DFT results

## As1 Nb1 (I41md)
DFT (PBEsol) results
average volume per atom: 17.1 Å³ per atom
measured: volume = 17.39 Å³/atom (diffraction)

## Cd2 Te3 Zn1 (Imm2)
Stillinger-Weber (force field) results
average volume per atom: 32.0 Å³ per atom

## Ge1 Hf2 O8 Ti1 (P-42m)
DFT (PBEsol) results
average volume per atom: 10.1 Å³ per atom

## Cl6 Ge1 Mn1 (R3)
rev-vdW-DF2 results
average volume per atom: 23.6 Å³ per atom

## ordered Sn0.2Si0.3Ge0.5 (I-4m2)
DFT (PBE) results
average volume per atom: 25.1 Å³ per atom

## spinel CdCr2S4 (Fd-3m)
DFT (PBE) results
average volume per atom: 19.5 Å³ per atom
measured: volume = 19.05 Å³/atom (diffraction)

## Al1 B1 N2 (C2/m)
rev-vdW-DF2 results
average volume per atom: 11.2 Å³ per atom

## Cd1 Mg1 O6 Zn4 (Cm)
SevenNet-l3i5+D3(BJ) (machine-learned potential) results
average volume per atom: 12.8 Å³ per atom

## Sn4SiGe5 (R3m)
rSCAN results
average volume per atom: 27.5 Å³ per atom

## layered perovskite Na2La2Ti3O10
PET-OMat-S (machine-learned potential) results
average volume per atom: 12.7 Å³ per atom
measured: volume = 12.36 Å³/atom (diffraction)

## Ag3 Na5 O4 (I4/mmm)
MACE-MPA-0 (machine-learned potential) results
average volume per atom: 16.9 Å³ per atom

## ordered Hf0.5Zr0.5S2 (P-3m1)
r2SCAN+rVV10 results
average volume per atom: 22.5 Å³ per atom